Computed values

zinc molybdenum oxide (P2/c, No. 13) was studied in r²SCAN, where its energy of formation equals -1.98 eV/atom. When ZnMoO4 (P-1) is measured, the formation enthalpy is -1139.7 kJ/mol, or -1.9687 eV/atom.

GaPbO₃ (P-31m, No. 162) was studied in MACE-MPA-0 (machine-learned potential), where its energy of formation equals -1.39 eV/atom.

Within r²SCAN, RbHgBiBrCl5 (P1) is found to have an energy of formation of -1.27 eV/atom.

Within DFT-LDA, NbWTe₄ (Cm, No. 8) is found to have an energy of formation of -0.23 eV/atom.

Within HSE, TaAu₄ (I4/m, No. 87) is found to have an energy of formation of 0.04 eV/atom.

Within GGA-PBEsol, Ca₄PCl₅ (C2/m, No. 12) is found to have an energy of formation of -2.19 eV/atom.

Within HSE, lanthanum trialuminide (Pmmn, No. 59) (remark: doubtful: it includes the strain energy of another functional's geometry) is found to have an energy of formation of -0.47 eV/atom. In the lab, LaAl3 (P63/mmc) shows a formation enthalpy of -176 kJ/mol (powder, direct calorimetry).

Within GGA-PBEsol, cesium hexafluorobromate(V) (R-3m, No. 166) is found to have an energy of formation of -1.63 eV/atom.